crystal & symmetry & system & theory & remark & V/N [Å³/atom] & experimental value \\
\hline
Co$_3$Si & P6$_3$/mmc, #194 & -1.2% [0001] uniaxial strain & HISS & - & 9.7 & - \\
IrSb$_2$ & Fm$\bar{3}$m, #225 & - & MACE-MPA-0 (machine-learned potential) & - & 22.7 & - \\
Si$_2$GeC & P$\bar{4}$m2, #115 & - & DFT-HSE06 & - & 15.0 & - \\
ZrAuHg4 & P6/mmm & - & DFT-PBEsol & - & 20.3 & - \\
HfPdGa & P-6m2 & - & MS2 & doubtful: the cell isn't fully relaxed & 16.5 & HfPdGa (P-62c): volume 16.99 Å³/atom (293 K, diffraction) \\
Yb6NbO12 & R-3 & - & DFT-HSE06 & - & 12.9 & - \\
BiInS$_3$ & Cmc2$_1$, #36 & - & rVV10 & - & 27.6 & - \\
Y2Mn4Sn3Si & Amm2 & - & DFT-r2SCAN & not the ground state; doubtful: the cells may be in different spin or electronic states, so their differences needn't come from the stated change & 21.2 & - \\
CsRb$_2$MgBr$_5$ & Immm, #71 & ε$_{biax}$ = -1.5% in the (100) plane & DFT-PBEsol & - & 35.2 & - \\
Sc$_2$AlF$_9$ & P$\bar{3}$m1, #164 & - & DFT-r2SCAN & - & 14.7 & - \\
Fe$_2$As & P4/nmm, #129 & - & DFT-HSE06 & - & 14.6 & volume 13.10 Å³/atom (diffraction) \\
CdZnSnSe$_4$ & I$\bar{4}$, #82 & - & DFT-PBEsol & - & 26.4 & - \\
HfGe & Cmcm, #63 & - & DFT-r2SCAN & - & 18.1 & - \\
Nb$_{11}$Fe & Immm, #71 & - & DFT-HSE06 & - & 17.2 & - \\
Zn$_2$GeO$_4$ & I$\bar{4}$2m, #121 & - & DFT-r2SCAN & - & 13.2 & Zn2GeO4 (R-3): volume 13.41 Å³/atom (diffraction) \\
V$_2$MoFe & Fm$\bar{3}$m, #225 & - & r²SCAN-L & - & 13.0 & - \\
Co$_3$N & P$\bar{6}$m2, #187 & - & DFT-r2SCAN & - & 9.3 & - \\
Sr$_4$Sb$_2$O & I4mm, #107 & - & DFT-r2SCAN & - & 30.7 & - \\
LaY$_3$Pd$_4$O$_{10}$ & Pm, #6 & ε$_{biax}$ = -2.4% in the (001) plane & PET-MAD-S 1.6 (machine-learned potential) & - & 12.6 & - \\
Mg$_3$BN$_3$ & P4/mmm, #123 & +1% [001] uniaxial strain & vdW-DF3-opt1 & - & 10.7 & unstrained Mg3BN3 (P63/mmc): volume 12.46 Å³/atom (diffraction) \\
MgGeS$_3$ & R$\bar{3}$, #148 & - & DFT (LDA) & - & 18.4 & - \\
CaAl$_4$ & I4/mmm, #139 & - & DFT-HSE06 & - & 21.1 & - \\
Mg2AgGaTe4 & I-42m & +1.5% uniaxial strain along [001] & AM05 & - & 32.3 & - \\
Y$_2$LaSi$_6$ & P6/mmm, #191 & - & PET-OMat-S (machine-learned potential) & - & 20.0 & - \\